CuPS2 [Amm2, orthorhombic] by DFT (PBEsol) => atomic volume 15.4 A^3/atom
rutile SnO2, +1% uniaxial strain along [100] by DFT (PBEsol) => unit-cell parameter c 3.212 Å, ρ 6.814 g/cc, average distance from each atom to its closest neighbor 2.071 Å, shortest O–neighbor distance in the first coordination shell 2.071 Å, distance from O to its farthest first-shell neighbor 2.073 Å, average lateral strain -0.379 %; vs expt.: unstrained SnO2 (P42/mnm): a = 4.74, c = 3.187 Å (powder, room-temperature XRD); unstrained SnO2 (rutile, P42/mnm): density 6.994 g/cm³
GaAlN2 [R3m], on the lattice of InAlN2 by DFT (PBE) => total (electronic + ionic) dielectric constant 12.7
LiGaS2 [P3m1, trigonal] by DFT (PBE) => conduction-band effective mass 0.20 mₑ